DFT results

MoO(PO<sub>4</sub>) [P-1]
functional: r2SCAN+U
volume: 12.8 Å³ per atom
experiment: MoO(PO4) (Cc): volume 12.23 Å³/atom (300 K, diffraction)

CoU2F10·8H2O [P21/c]
functional: r2SCAN+U+rVV10
volume: 9.1 Å³ per atom
experiment: volume 9.38 Å³/atom (294 K, diffraction)

RbGeBr<sub>2</sub>F [P2<sub>1</sub>/m]
functional: r2SCAN+rVV10
volume: 33.0 Å³ per atom

Tl₃Tb₂DyTe₆ [C2/m]
functional: r2SCAN+rVV10
volume: 34.1 Å³ per atom

Bi4Sb3Te [Pm]
functional: r2SCAN+rVV10
volume: 32.5 Å³ per atom

LaHfPd<sub>2</sub> [P4/mmm]
functional: r2SCAN
volume: 21.2 Å³ per atom

TiMn<sub>2</sub>Ga<sub>3</sub> [Cmmm]
functional: r2SCAN
volume: 14.7 Å³ per atom

C<sub>15</sub>H<sub>21</sub>BrO [P2<sub>1</sub>]
functional: r2SCAN+rVV10
volume: 8.3 Å³ per atom

HfRhSi2 [Cmcm]
functional: r2SCAN
volume: 15.7 Å³ per atom

Au7In2SnSb2 [C2/m]
functional: r2SCAN
volume: 22.9 Å³ per atom

TlMnAsI<sub>6</sub> [P312]
functional: r2SCAN+U+rVV10
volume: 39.2 Å³ per atom

Mn3Ir [P4/mmm]
functional: r2SCAN
volume: 13.9 Å³ per atom